formula & space group & method & remark & highest zone-center phonon frequency [cm⁻¹] & experiment \\
\hline
ZrSiS & P4/nmm, #129 & r2SCANh & without LO-TO splitting & 344 & highest zone-centre phonon 347 cm⁻¹ (tetragonal PbFCl-type, single crystal, 300 K, Raman spectroscopy) \\
orthorhombic NdGaO$_3$ & - & PBE0 & without LO-TO splitting & 700 & - \\
stibnite Sb2S3 & Pnma & PBE & without LO-TO splitting & 330 & - \\
rock-salt InTe & - & revPBE & without LO-TO splitting & 71 & - \\
eskolaite (Cr$_2$O$_3$) & - & B3LYP & without LO-TO splitting & 679 & - \\
chalcopyrite AgGaTe$_2$ & - & vdW-DF2 & without LO-TO splitting & 169 & - \\
cubic double perovskite Ba$_2$MgWO$_6$ & - & MS2 & without LO-TO splitting & 812 & highest zone-centre phonon 813 cm⁻¹ (powder, Raman) \\
Nb2CAs MAX phase & P63/mmc & OFR2 & without LO-TO splitting & 605 & - \\
clausthalite (PbSe) & - & r2SCAN & without LO-TO splitting & 29 & zone-centre TO phonon 44 cm⁻¹ (300 K) \\
cubic NiO & - & revPBE+D3 & D3 may have made this false; without LO-TO splitting & 347 & highest zone-centre phonon 399 cm⁻¹ (at room temperature, by infrared reflectivity, on a single crystal) \\
LiV$_3$O$_8$ & P2$_1$/m, #11 & HSEsol & without LO-TO splitting & 1122 & - \\
T′-Nd$_2$CuO$_4$ & I4/mmm, #139 & optB86b-vdW & without LO-TO splitting & 506 & highest zone-centre phonon 510 cm⁻¹ (single crystal, 300 K, infrared reflectance) \\